r²SCAN predicts that intermetallic Pt$_2$PdZn$_4$ (I4/mmm, no. 139) has a density of 11.65 g/cm^3, an average nearest-neighbor distance of 2.602 Å, an a of 6.161 Å, a cell length c of 5.693 Å and an avg. NN distance at the Pt site (8 neighbors) of 2.602 Å.

HSE gives Ca$_2$Mg$_2$Se$_3$S (Amm2, no. 38) a density of 3.320 g/cm^3, an average nearest-neighbor distance of 2.596 Å, an a of 5.750 Å, a b lattice parameter of 4.236 Å, a cell length c of 16.34 Å and an avg. distance from S to its 5 NNs of 2.730 Å.

r2SCAN+rVV10 gives SrMnSn (P4/nmm) a density of 5.240 g/cm^3, an average nearest-neighbor distance of 3.024 Å, an a of 4.653 Å, a cell length c of 7.650 Å and an avg. NN distance at the Sr site (8 neighbors) of 3.407 Å. Experimentally, it has a = 4.659, c = 7.743 Å (diffraction).

r²SCAN gives CsRbNaAlH6 (F-43m) (+1% biaxial strain in the (001) plane) a density of 2.993 g/cm^3, an average nearest-neighbor distance of 2.093 Å, a shortest center-to-vertex distance in the Al coordination polyhedron of 1.786 Å, a longest Al–neighbour distance in the first coordination sphere of 1.789 Å and an out-of-plane strain normal to (001) of -0.844 %.

r²SCAN gives ZnPbAs2 (R3m) a density of 6.598 g/cm^3, an average nearest-neighbor distance of 2.545 Å, an a of 4.216 Å, a cell length c of 20.72 Å and an avg. NN distance at the Pb site (4 neighbors) of 2.724 Å.

r²SCAN gives Na$_2$InGaS$_4$ (sodium indium gallium sulfide) (I$\bar{4}$, no. 82) a density of 3.024 g/cm^3, an average nearest-neighbor distance of 2.429 Å, an a of 6.400 Å, a cell length c of 9.618 Å and an avg. NN distance at the S site (4 neighbors) of 2.576 Å.

r²SCAN gives InGa$_3$PAs$_3$ (Pmm2, no. 25) a density of 5.136 g/cm^3, an average nearest-neighbor distance of 2.455 Å, an a of 4.035 Å, a b lattice parameter of 4.036 Å, a cell length c of 11.51 Å and an avg. NN distance at the As site (4 neighbors) of 2.504 Å.

r²SCAN gives WGeSi (I4mm, no. 107) a density of 11.08 g/cm^3, an average nearest-neighbor distance of 2.621 Å, an a of 3.267 Å, a cell length c of 7.995 Å and an avg. NN distance at the W site (12 neighbors) of 2.762 Å.

r²SCAN gives LaGaOSe$_2$ (Pbcm, no. 57) a density of 6.221 g/cm^3, an average nearest-neighbor distance of 2.218 Å, an a of 6.041 Å, a b lattice parameter of 11.90 Å, a cell length c of 5.684 Å and a mean nearest-neighbor distance d$_{NN}$(Se) of 2.363 Å.

r²SCAN predicts that Be$_2$Ge$_2$PBi$_2$As (P1, no. 1) has a density of 6.239 g/cm^3, an average nearest-neighbor distance of 2.320 Å, an a of 5.684 Å, a b lattice parameter of 5.695 Å, a cell length c of 6.933 Å and an avg. distance from As to its 4 NNs of 2.364 Å.

r²SCAN predicts that AlNbPt2 (P4/mmm) has a density of 13.91 g/cm^3, an average nearest-neighbor distance of 2.674 Å, an a of 2.874 Å, a cell length c of 7.373 Å and an avg. NN distance at the Al site (12 neighbors) of 2.696 Å.

r²SCAN gives Hf3SiO8 (P-43m) a density of 9.301 g/cm^3, an average nearest-neighbor distance of 1.892 Å, an a of 4.979 Å and an avg. NN distance at the Si site (4 neighbors) of 1.673 Å.

r²SCAN predicts that Cu$_4$Zn$_2$Sn$_2$Se$_7$S (P1, no. 1) has a density of 5.525 g/cm^3, an average nearest-neighbor distance of 2.394 Å, an a of 6.594 Å, a b lattice parameter of 6.918 Å, a cell length c of 7.954 Å and an avg. distance from S to its 4 NNs of 2.349 Å.

GGA-PBEsol gives CdZn$_6$S$_7$ (cadmium zinc sulfide) (R3m, no. 160) a density of 4.338 g/cm^3, an average nearest-neighbor distance of 2.328 Å, an a of 3.826 Å, a cell length c of 66.05 Å and an avg. NN distance at the S site (4 neighbors) of 2.350 Å.

r²SCAN predicts that Cs2LiIrCl6 (P-3m1) has a density of 4.104 g/cm^3, an average nearest-neighbor distance of 2.635 Å, an a of 7.228 Å, a cell length c of 6.061 Å and an avg. NN distance at the Li site (6 neighbors) of 2.531 Å.

r²SCAN predicts that SrPdO$_3$ (strontium palladium oxide) (P6$_3$22, no. 182) has a density of 5.287 g/cm^3, an average nearest-neighbor distance of 2.117 Å, an a of 5.712 Å, a cell length c of 5.380 Å and an avg. NN distance at the Sr site (6 neighbors) of 2.523 Å.

r²SCAN predicts that ScHfSnN (P-3m1) has a density of 8.836 g/cm^3, an average nearest-neighbor distance of 2.445 Å, an a of 3.267 Å, a cell length c of 14.49 Å and an avg. NN distance at the Hf site (3 neighbors) of 2.261 Å.

r²SCAN gives Cu6TaVSe8 (P-4m2) a density of 5.808 g/cm^3, an average nearest-neighbor distance of 2.398 Å, an a of 7.954 Å, a cell length c of 5.626 Å and an avg. NN distance at the Se site (4 neighbors) of 2.416 Å.

r²SCAN gives intermetallic HfPdZn$_4$ (P4/mmm, no. 123) a density of 9.963 g/cm^3, an average nearest-neighbor distance of 2.665 Å, an a of 3.021 Å, a cell length c of 9.977 Å and an avg. NN distance at the Pd site (14 neighbors) of 2.800 Å.

r2SCAN+D3(BJ) gives NbTe$_2$IBr (P$\bar{1}$, no. 2) a density of 5.944 g/cm^3, an average nearest-neighbor distance of 2.781 Å, an a of 7.056 Å, a b lattice parameter of 7.057 Å, a cell length c of 7.888 Å and a mean first-shell distance at the Te site of 2.649 Å.

r²SCAN predicts that intermetallic V$_4$CrNi (P4/mmm, no. 123) has a density of 7.008 g/cm^3, an average nearest-neighbor distance of 2.520 Å, an a of 2.932 Å, a cell length c of 8.671 Å and an avg. NN distance at the Ni site (8 neighbors) of 2.522 Å.

HSE gives Si3GeO8 (P1) a density of 2.389 g/cm^3, an average nearest-neighbor distance of 1.621 Å, an a of 5.058 Å, a b lattice parameter of 6.734 Å, a cell length c of 6.747 Å and an avg. distance from Si to its 4 NNs of 1.613 Å.

r²SCAN gives intermetallic MoCoAl$_2$ (P4/mmm, no. 123) (remark: not the ground state; doubtful) a density of 6.468 g/cm^3, an average nearest-neighbor distance of 2.638 Å, an a of 3.863 Å, a cell length c of 3.593 Å and an avg. NN distance at the Co site (12 neighbors) of 2.669 Å.

r²SCAN predicts that MgTiN$_2$ (magnesium titanium nitride) (R$\bar{3}$m, no. 166) has a density of 4.257 g/cm^3, an average nearest-neighbor distance of 2.110 Å, an a of 3.010 Å, a cell length c of 14.94 Å and an avg. NN distance at the Ti site (6 neighbors) of 2.080 Å.